According to revPBE, BN (P-6m2, No. 187) has a computed direct gap Eg,dir of 4.487 eV. As measured, BN (hexagonal (layered), P63/mmc) has a smallest direct gap of 6.42 eV (film, 300 K, photocurrent excitation spectroscopy).
According to r2SCAN+D3(BJ), a two-dimensional crystal of CrSiTe3 (R-3, No. 148) (2 layers) has a maximum local spin moment of 3.320 μB.
At the hybrid DFT (HSE06) level, a silicon-on-nitrogen substitution (Si_N) (next to 1 Ga, 2 Mg and 1 Sn) in MgScGaSnN4 (Pm, No. 6) (under +3.6% of biaxial strain in the (100) plane (on the ordered crystal's own axes), 1 in 16) shows a computed largest energy gap near the Fermi level of 1.014 eV, a computed energy of the lowest unoccupied state relative to the highest occupied state of 1.014 eV, a net spin magnetization integrated over the cell of 1 μB and a maximum local spin moment of 0.234 μB.
At the rVV10 level, neutral copper at an interstitial site (Cu_i) in WSeTe (Cm, No. 8) (24-atom cell, from the pure elements) shows a defect formation enthalpy ΔHf of 1.75 eV.